At the r2SCAN level, ThH2S [Pmmn, no. 59] shows a ΔHf of -1.3 eV per atom.

At the r2SCAN level, Sr3W2O9 [C2/c, no. 15] shows a ΔHf of -2.9 eV per atom.

At the Meep, on r²SCAN level, Pb3As2 [R-3m, no. 166] shows a wire-grid polarizer extinction ratio at 193 nm of 6.7 dB and a WGP transmission T (λ = 193 nm) of 23 %.

At the r2SCAN level, the (021) surface of CaPt3O6 [Immm] shows a vacuum work function of 5.8 eV.

At the r2SCAN level, HfNb3O6 [R-3, no. 148] (temperature: 300, grain: 50) shows a lattice thermal conductivity along the most conductive direction at 300 K (BTE, r2SCAN) of 14.72 W m-1 K-1, an isotopically pure average lattice thermal conductivity at 300 K (r2SCAN, BTE) of 13.38 W m-1 K-1, a r2SCAN BTE 4ph share of heat-carrying phonon scattering at T = 300 K of 2.3 %, a MFP below which phonons contribute 50% of κ_lat at 300 K (r²SCAN, BTE) of 138.8 nm, a κ_lat along the a axis at 300 K from the phonon Boltzmann equation in r2SCAN of 12.68 W m-1 K-1 and a component of the lattice thermal conductivity tensor along b at 300 K (DFT-r2SCAN, BTE) of 12.68 W m-1 K-1.

At the r²SCAN+rVV10 level, CdAl2SiP4 [I-42m, no. 121] shows a cell volume per atom of 21 Å3/atom.

According to r2SCAN, InTaCl3 [R3] has a ΔHf of -1.2 eV per atom.

At the r2SCAN level, GdAl(BO3)2 [Ibam] shows a shear elastic modulus of 50 GPa and a Young's modulus E of 133 GPa.

At the r²SCAN+rVV10 level, the (001) surface of AgTe [Pbca] shows a γ_surf of 0.3 J/m2.

According to r2SCAN, ScOF [Pmn21] has a calculated band gap Eg of 4.9 eV.

According to a fit to the RPA's screening (on r²SCAN's bands), TmAcSc2O6 [Pmc21] has a range-separation parameter of 1.45 Å⁻¹.

According to r2SCAN, a (01-12)-oriented surface of delafossite CuRhO2 [R-3m, no. 166] has an IP of 4.8 eV.

At the r2SCAN level, PtGaAl [F-43m] shows a theoretical density of 9.37 g/cm3, an E_compound − E_competing phases of 8 meV/atom, a cohesive energy Ec of 4.84 eV per atom and a DOS(EF) of 0.36 per eV per atom.

According to r2SCAN, Cu2Ga2Se3S [C2, no. 5] has a r2SCAN high-frequency relative permittivity of 8.91.

At the r2SCAN level, Cd3Te2S [P31m] shows a net magnetic moment μ of 0.0 μB per atom.

According to optB86b-vdW, HfSBr [R3m, no. 160] has a cell volume per atom of 23 Å3/atom.

At the r2SCAN level, half-Heusler HfPdSn shows a cell volume per atom of 21 Å3/atom. Measurements on HfPdSn (F-43m) find a volume of 20.83 Å³/atom (diffraction).

According to PBEsol, Pd8SiS [P-4, no. 81] (wavelength: 633, thickness: 10) has a b* color value (+ yellow, − blue) of 5, a C*ab of 6, a solar-weighted absorptance of a planar surface of 39 %, a luminous transmittance in daylight (10 nm film) of 28 %, an energy width of the hyperbolic regime of 0.00 eV and a polarised reflectance contrast ΔR at 633 nm of 1 points.

According to at 0 K, r²SCAN, LiAg2SbS4 [I-42m, no. 121] has a largest clamped electro-optic coefficient of 6.43 pm/V, a maximum n³r (clamped) of 106.5 pm/V and a n³r^S/ε in the optimum orientation (ε ∥ applied field) of 11.96 pm/V.

According to r²SCAN+U, La3MnON4 [I4/mcm] has a calculated band gap Eg of 0.4 eV.

According to linear response in r²SCAN, AgGaAl [P3m1] (spin-orbit: if heavy) has a λe-ph of 0.50.

At the r2SCAN level, Zr2OsIrSb2 [P-4m2] shows a bulk modulus B0 of 159 GPa.

According to HSE06, Zn2AsCl [I-42d, no. 122] has a calculated band gap Eg of 2.3 eV.

According to AMSET without the carriers' screening of phonons (r²SCAN's bands fitted to HSE06's, with spin-orbit coupling), CsCuO [Cmcm, no. 63] (temperature: 600, bands: hse06, carriers: holes, doping: 19) has a S (AMSET, p = 10¹⁹ cm⁻³, T = 600 K) of 506 uV/K, an AMSET-calculated p-type power factor maximized over carrier concentration at 600 K of 5.6 μW/(cm K²), a p-type PF_max (AMSET, best axis, 600 K) of 16.9 μW/(cm K²), a ratio of the maximum p-type power factor along the best axis to the worst-axis power factor at the same carrier concentration (AMSET, 600 K) of 917.3 and a peak p-type ZT at 600 K with an assumed lattice thermal conductivity of 0.26.

At the r2SCAN level, ScZr2 [P63/mmc, no. 194] (spin-orbit: if heavy) shows an Allen-Dynes logarithmic average frequency ωln (r2SCAN, any SOC correction included) of 12.5 meV, a r2SCAN London penetration depth λL in the clean limit, including any SOC correction of 71 nm, a coherence length ξ of the defect-free superconductor from r2SCAN, with any correction for spin-orbit interaction of 22 nm, a r2SCAN pairing gap variation over the Fermi surface, with spin-orbit correction if any of 47 % and an electron–phonon coupling constant times mean square phonon energy (r2SCAN, including any spin–orbit correction) of 206 meV².

According to r²SCAN's bands fitted to HSE06's (with spin-orbit coupling), HgCdTeSe [R3m, no. 160] (temperature: 300, bands: hse06, doping: 20) has an Eg used (HSE06+SOC, < 0 for band overlap) of 0.06 eV.

According to r2SCAN, a (031)-oriented surface of RbKCdSn [Pmmn, no. 59] has a γ_surf of 0.3 J/m2.

At the Boltzmann equation in r²SCAN level, Ba4Al6O13 [I-43m, no. 217] (temperature: 300) shows an average κL at 300 K (BTE, r2SCAN) of 1.61 W m-1 K-1, a minimum principal component of κph(300 K) from the BTE at the r²SCAN level of 1.61 W m-1 K-1, a max-to-min anisotropy ratio of the phonon thermal conductivity at 300 K from r²SCAN BTE calculations of 1.00, an average frequency-normalised phonon broadening at 300 K at the r2SCAN level of 4.0 % and a fraction of the phonon thermal conductivity carried by interband tunneling at 300 K (r2SCAN BTE) of 31.92 %.

At the HSE06 level, CaHf6TiCo6PtSb7As [R3m, no. 160] shows a phonon MFP at 50% of cumulative κL at 300 K from the HSE06 Boltzmann transport equation of 38.0 nm and a 4-phonon scattering normalised by total scattering for heat-transporting modes at 300 K (phonon Boltzmann equation, HSE06 hybrid DFT) of 3.2 %.

At the r²SCAN, for the best-conducting or the mean polarisation level, La4GaTe3 [P2/c, no. 13] (remark: above a zero of ε1 at 0.62 eV that is too damped to count) shows a lowest plasmon energy (best-conducting or mean polarization) of 10.68 eV.

At the HSE06 level, La2MgO4 [Pbam, no. 55] shows a calculated direct band gap of 3.92 eV and a calculated SOC-corrected band gap of 3.65 eV.

At the vdW-DF3-opt2 level, HgTc2O8 [P-3, no. 147] shows a net magnetic moment μ of 0.0 μB per atom.